Simulation summary

Crystal	Symmetry	System	Functional	Remark	Result	expt.
BCo2	#140	-	r2SCAN	-	shear modulus 134 GPa; Young's modulus 346 GPa	-
Cu3S5Ti2Tl	#63	-	r2SCAN	-	bulk modulus 75 GPa	-
Co2CuGa4(110) surface	#123	-	r2SCAN	-	work function 4.3 eV	-
O4TcV	#109	-	r2SCAN	not an altermagnet	spin polarisation of a current along its best direction 0.00 %; largest altermagnetic splitting 0.00 eV; mean altermagnetic splitting 0.000 eV	-
Na3Nb2Se6	#162	-	r2SCAN+rVV10	-	magnetic moment 0.1 μB/atom	-
Li3Sb	Fm-3m	-	r2SCAN	-	volume 18 Å³/atom	volume = 17.64 Å³/atom (diffraction)
MnRe4Si2	#67	nonmagnetic calculation	r2SCAN	-	volume 13 Å³/atom	-
BiCrMg2	#2	-	r2SCAN+rVV10	-	magnetic moment 0.0 μB/atom	-
Mg2Na	#227	-	r2SCAN	-	magnetic moment 0.0 μB/atom	-
CCoLa(113) surface	#131	nonmagnetic calculation	PBEsol	-	work function 2.6 eV	-
Mo9Si	P-4m2	-	r2SCAN	-	formation energy 0.0 eV/atom	-
CaLa3NiPd11(120) surface	#42	nonmagnetic calculation	r2SCAN	-	surface energy 1.1 J/m2	-
NbWFe4	P63mc	-	PBEsol	-	largest atomic moment 0.98 μB; magnetisation 0.23 T; size of the spin polarisation at Fermi level 44 %	-
AlO(OH)	Pmn21	-	the RPA on the volume (on r2SCAN's orbitals)	-	volume by the RPA 7.19 Å³ per atom	volume = 7.05 Å³/atom (diffraction)
C15H7N5Se	#4	-	G0W0 with the Bethe-Salpeter equation (from r2SCAN)	-	calculated optical gap by G0W0 and the Bethe-Salpeter equation 0.89 eV; energy of the lowest direct exciton by G0W0 and the Bethe-Salpeter equation 0.91 eV; calculated binding energy of the exciton that the optical gap counts 0.50 eV	-
Cu2O5V	#15	-	r2SCAN	-	formation energy -1.4 eV/atom	-
CuGaNiSc	#216	-	a learned potential, quasi-harmonic to first order, on a structure that the potential relaxed and DFT didn't	-	thermal expansion along c at 300 K by a learned potential 16.0 10⁻⁶/K	-
rutile-type F2Pd	-	-	r2SCAN	-	shear modulus 19 GPa; Young's modulus 54 GPa	-
Cu5Sb3Th	#6	-	r2SCAN+rVV10	-	formation energy -0.3 eV/atom	-
Fe12Si2O21(OH)2	C2	-	r2SCAN+U+rVV10	-	magnetic moment 0.0 μB/atom	-
SbSc2Te5	#10	-	r2SCAN+rVV10	-	density 5.66 g/cm³; energy above competing phases 19 meV/atom; cohesive energy 3.89 eV/atom	-
Ba2GaSe3	#2	-	r2SCAN	-	formation energy -1.8 eV/atom	-
FeGa2In2NO7Zn	#156	-	r2SCAN+U	-	shear modulus 67 GPa; Young's modulus 180 GPa	-
CoHfS3	#123	-	r2SCAN+rVV10	-	density 7.12 g/cm³; energy above competing phases 324 meV/atom; cohesive energy 5.14 eV/atom; states at Fermi level 0.36 per eV per atom	-